Calculations on orthorhombic Al<sub>4</sub>CO<sub>4</sub> [Cmc2<sub>1</sub>] with hybrid DFT (HSE06) yield a calculated band-gap energy of 5.2 eV.
With hybrid DFT (HSE06), we obtain for RhAs2 [P21/c] a calculated band-gap energy of 0.7 eV. When it is measured, the optical gap is 1.15 eV (powder, 298 K, diffuse reflectance).
With hybrid DFT (HSE06), we obtain for orthorhombic InAlAsSb [Pmm2] (at 2 GPa) a calculated band-gap energy of 0.9 eV.
Calculations on tetragonal Li<sub>2</sub>BeGeSe<sub>4</sub> [I-4] (on the lattice of Li2BeSiSe4) with SCAN0 yield a calculated band-gap energy of 3.7 eV.
Calculations on CdHgZn2S4 [R3m] with DFT (r2SCAN) yield a calculated band-gap energy of 1.1 eV.
With DFT-LDA, we obtain for rhombohedral BaNiCu<sub>2</sub> [R-3m] a calculated band-gap energy of 0.0 eV.
With r2SCAN+D3(BJ), we obtain for monoclinic Sr<sub>2</sub>ZnNBi [P2<sub>1</sub>/m] a calculated band-gap energy of 0.5 eV.
With HISS, we obtain for Li2CoSnO4 [P2/m] a calculated band-gap energy of 4.6 eV.
With RS-DDH, we obtain for monoclinic MgZn<sub>2</sub>Cl<sub>6</sub> [C2/m] (on the lattice of MgCd2Cl6) a calculated band-gap energy of 6.8 eV.
Calculations on orthorhombic AgCuSn [Amm2] with hybrid DFT (HSE06) yield a calculated band-gap energy of 0.0 eV.
Calculations on trigonal Sc<sub>4</sub>In<sub>2</sub>CN [P-3m1] with LDA (VWN) yield a calculated band-gap energy of 0.0 eV.
Calculations on B3N2P [I-4m2] (+4.5% uniaxial strain along [100]) with HSE06@PBE yield a calculated band-gap energy of 2.0 eV.
With HISS, we obtain for cubic TaMn<sub>4</sub>Ru [F-43m] (-1% biaxial strain in the (111) plane) a calculated band-gap energy of 0.0 eV.
Calculations on rhombohedral Mg<sub>3</sub>Pb<sub>4</sub>S<sub>7</sub> [R-3m] (+2.25% uniaxial strain along [0001], other dimensions held) with r2SCAN+SOC yield a calculated band-gap energy of 0.0 eV.
With HSE12s, we obtain for RhAl2 [Cmcm] a calculated band-gap energy of 0.0 eV.
With r2SCAN+SOC, we obtain for rhombohedral MgCaS<sub>2</sub> [R-3m] a calculated band-gap energy of 3.2 eV.
With hybrid DFT (HSE06), we obtain for Ti2Zr4B3C [C2] (on the lattice of Hf2Zr4B3C) a calculated band-gap energy of 0.0 eV.
Calculations on BiGaO3 [R3c] with GW (G0W0 from r2SCAN) yield a calculated band-gap energy of 4.2 eV.
Calculations on tetragonal Rb<sub>3</sub>KSe<sub>2</sub> [P-4m2] with PBEsol+D3 yield a calculated band-gap energy of 2.0 eV.
With DFT (PBEsol), we obtain for tetragonal Mg<sub>3</sub>BN<sub>3</sub> [P4/mmm] (+2.4% shear strain between [110] and [001]) a calculated band-gap energy of 0.2 eV.
With DD-RSH-CAM, we obtain for trigonal MgZrTeO<sub>6</sub> [P312] (+1% biaxial strain in the (11-20) plane) a calculated band-gap energy of 6.0 eV.
With r2SCAN+D3(BJ), we obtain for monoclinic InAlSe<sub>3</sub> [C2/m] a calculated band-gap energy of 1.3 eV.
Calculations on rhombohedral BS [R3m] with GW (G0W0 from r2SCAN) yield a calculated band-gap energy of 3.3 eV. In the lab, BS (rhombohedral layered r-BS, R-3m) shows a band gap of 3.1 eV (powder, 300 K, UV-visible absorption spectroscopy).
Calculations on CsRb2VO4 [I-42m] (at 2.5 GPa) with hybrid DFT (HSE06) yield a calculated band-gap energy of 5.4 eV.